{"formula": "Na4H3F", "sg": "P4/mmm", "case": "(110) surface, 12.0 Å film", "xc": "HSE06@PBE", "calculated direct gap E_g,dir [eV]": 4.392}
{"formula": "Zn6S4SeTe", "sg": "P3m1, No. 156", "case": "Al_Zn (site 5 of 6), 16.7% Al-doped", "xc": "r2SCAN", "remark": "doubtful", "total spin magnetic moment of the cell [Bohr magnetons]": 0.432, "largest atomic spin magnetic moment [Bohr magnetons]": 0.092}
{"formula": "(001) GeSi3 surface", "sg": "P2/m, No. 10", "case": "H-passivated thin film, t = 6.7 Å", "xc": "PBE0@PBE", "calculated energy gap [eV]": 2.39}
{"formula": "CsHgSb", "sg": "P63/mmc", "case": "Ge substituting for Sb, 1 in 8", "xc": "MACE-MPA-0 (machine-learned potential)", "energy of substitution [eV]": 0.80}
{"formula": "(001) rock-salt sodium fluoride surface", "sg": "Fm-3m, No. 225", "case": "13.9 Å slab", "xc": "HSE06@PBE", "calculated energy gap [eV]": 7.76, "expt.": "bulk NaF (NaCl structure, Fm-3m): band gap 11.6 eV"}
{"formula": "NbW2Si6 (niobium tungsten silicide)", "sg": "C2/m, No. 12", "case": "(100) surface, 11.9 Å slab", "xc": "PBE", "E_surf [J/m2]": 2.40}
{"formula": "GeBi2Te4", "sg": "R-3m, No. 166", "xc": "rev-vdW-DF2", "lattice parameter a [angstrom]": 4.360, "length of lattice vector c [angstrom]": 41.44, "expt.": "a = 4.322 Å (trigonal)"}
{"formula": "HgZnSeTe", "sg": "P3m1, No. 156", "xc": "PET-OMAD-S (machine-learned potential)", "atomic volume [Å³ per atom]": 28.3}
{"formula": "MnCoAl2 intermetallic", "sg": "P4/mmm, No. 123", "xc": "LDA", "near-Fermi-level density of states (DOS, window half-width ≈ 0.4 eV) [states/eV per atom]": 0.738, "spin polarization around the Fermi energy [%]": -49.80, "largest atomic spin magnetic moment [Bohr magnetons]": 1.904}
{"formula": "IrPtAl3 intermetallic", "sg": "P3m1, No. 156", "case": "(11-20) surface, 8.4 Å slab", "xc": "PBE", "E_surf [J/m2]": 1.52}
{"formula": "PbHgTe2 (lead mercury telluride)", "sg": "P3m1, No. 156", "case": "nanosheet, 1 monolayer", "xc": "LDA", "electron affinity (EA) [eV]": 4.99}
{"formula": "Ti2ZnSn intermetallic", "sg": "Pmmm, No. 47", "case": "(110) surface, 11.8 Å slab", "xc": "PBE", "work function [eV]": 4.18}
{"formula": "(001) rutile germania surface", "sg": "P4_2/mnm, No. 136", "case": "7.2 Å slab", "xc": "PBE0@PBE", "calculated energy gap [eV]": 2.97, "expt.": "bulk GeO2 (rutile, P42/mnm): band gap 4.68 eV (10 K, optical absorption)"}
{"formula": "(110) vanadium monoboride surface", "sg": "Fm-3m, No. 225", "case": "7.6 Å slab", "xc": "PBE", "average nearest-neighbor distance [angstrom]": 2.099, "slab thickness between the outermost nuclei [angstrom]": 6.182, "minimum nearest-neighbour distance [angstrom]": 2.030}
{"formula": "GeSiC2", "sg": "P-6m2, No. 187", "xc": "PBEsol+D3(BJ)", "calculated largest energy gap near the Fermi level [eV]": 1.515, "calculated E_gap (HOMO-LUMO) [eV]": 1.515}
{"formula": "rutile stannic oxide", "sg": "P4_2/mnm, No. 136", "case": "neutral Vac_O, supercell size: 24 atoms", "xc": "PBE0@PBE", "calculated largest energy gap near the Fermi level [eV]": 2.475, "calculated E_gap (HOMO-LUMO) [eV]": 2.475, "expt.": "undoped SnO2 (rutile, P42/mnm): band gap 3.7 eV (0 K)"}
{"formula": "(11-20) SnGe2SeTe2 surface", "sg": "P3m1, No. 156", "case": "6.2 Å slab", "xc": "LDA", "valence band maximum below the vacuum level [eV]": 4.78}
{"formula": "SrZn2N2 (strontium zinc nitride)", "sg": "P2/m, No. 10", "case": "(110) surface, 10.2 Å slab", "xc": "r2SCAN+D3(BJ)", "valence band maximum below the vacuum level [eV]": 3.25}
{"formula": "BaTaS3 (barium tantalum sulfide)", "sg": "P6_3/mmc, No. 194", "case": "Nb_Ta, 16.7% Nb-doped", "xc": "PBEsol", "remark": "doubtful", "near-Fermi-level density of states (DOS, window half-width ≈ 0.4 eV) [states/eV per atom]": 0.261}
{"formula": "Ca2VTaO6 (calcium vanadium tantalum oxide)", "sg": "P4/mmm, No. 123", "xc": "r2SCAN", "remark": "doubtful: it includes the strain energy of another functional's geometry", "ΔE_f [eV per atom]": -3.12}
{"formula": "CdI2-type hafnium diselenide", "case": "nanosheet, layer count 4", "xc": "PET-OMat-S+D3(BJ) (machine-learned potential)", "cleaving energy [J/m2]": 0.45}
{"formula": "tetragonal BaZn2As2", "case": "neutral Vac_As, 25-site supercell, all Δμ = 0 relative to the elemental phases", "xc": "PBEsol", "formation energy E_f [eV]": 1.89}
{"formula": "(111) L12 Fe3Ni surface", "case": "6.0 Å slab", "xc": "EAM (force field)", "E_surf [J/m2]": 1.40}
{"formula": "(10-10) hafnium orthosilicate surface", "sg": "P6_3mc, No. 186", "case": "5.1 Å slab", "xc": "HSE06@PBE", "electron affinity (EA) [eV]": 2.55}